Simulation summary

Q: What does PET-OMat-S (machine-learned potential) give for Al2Ni3P (R-3m, rhombohedral) (remark: without LO-TO splitting)?
A: The highest zone-center phonon is 471 cm⁻¹.

Task: estimate the PBE result for Al2Ga2P3As (Pm, monoclinic) (pressure: 0.5 GPa).
Answer: hole mass (harmonic mean over directions) 0.289 m_e

Q: What does MACE-MPA-0 (machine-learned potential) give for MnFe2Ni9 (P4/mmm)?
A: The volume is 11 Å³ per atom.

Q: What does PBE give for RuCoNi2Al4 (R-3m) (+0.8% biaxial strain in the (0001) plane)?
A: The strain normal to the (0001) plane is -0.418 %.

Task: estimate the PET-OMAD-S (machine-learned potential) result for InGa2AlO6 (R3, rhombohedral) (ordered R3 structure with 77% unlike-atom pairs).
Answer: energy relative to the R3 order with 54% unlike pairs 11.17 meV/atom

Task: estimate the PBEsol result for ZrGe3O8 (P-4m2, tetragonal).
Answer: electron effective mass 0.36 electron masses

Q: What does WC give for manganese metal (Im-3m, cubic) (remark: not the ground state)?
A: The magnetic moment is 0.8 μB per atom.

In experiments on CuMnAs (tetragonal Cu2Sb type, P4/nmm), the ordered moment is 3.6 μB (film, for Mn, 300 K, neutron diffraction).
Q: What does PBE give for tetragonal CuMnAs ((001)-plane biaxial strain: +3%, cell clamped out of plane)?
A: The largest spin moment on one atom is 3.632 μB, the energy relative to the unstrained cell is 11.90 meV/atom and the mean in-plane stress, positive in tension is 4.369 GPa.